Simulation summary

compound  symmetry  system  experiment  functional  E_vac − E_F [eV]
Rh2MnPb  Fm-3m  (110) surface  -  DFT (r2SCAN)  4.43
(112) ScTi2Ga4 surface  I4/mmm, no. 139  -  -  DFT (r2SCAN)  4.06
(110) tetragonal TaNi3 surface  -  spin polarisation off  -  DFT (r2SCAN)  4.56
(211) B2 NiAl surface  Pm-3m, no. 221  spin polarisation off  NiAl (Pm-3m): work function = 4.8 eV (single crystal, (110) face)  DFT (r2SCAN)  4.68